Formula	Symmetry	System	expt.	Method	Result
TeO2Cl2	#43	-	-	r2SCAN0	calculated band gap 4.52 eV
Nb15Co	#65	-	-	PET-MAD-S 1.6 (machine-learned potential)	volume 17.6 Å³ per atom
bct Sn	I4/mmm	-	volume 29.51 Å³/atom (diffraction)	TPSS	volume 26.9 Å³ per atom
C15H7Cl2N4O2	#14	at 1 gigapascals	C15H7Cl2N4O2 (P21/c) at ambient pressure: volume 11.85 Å³/atom (293 K, diffraction)	r2SCAN+D3(BJ)	volume 10.7 Å³ per atom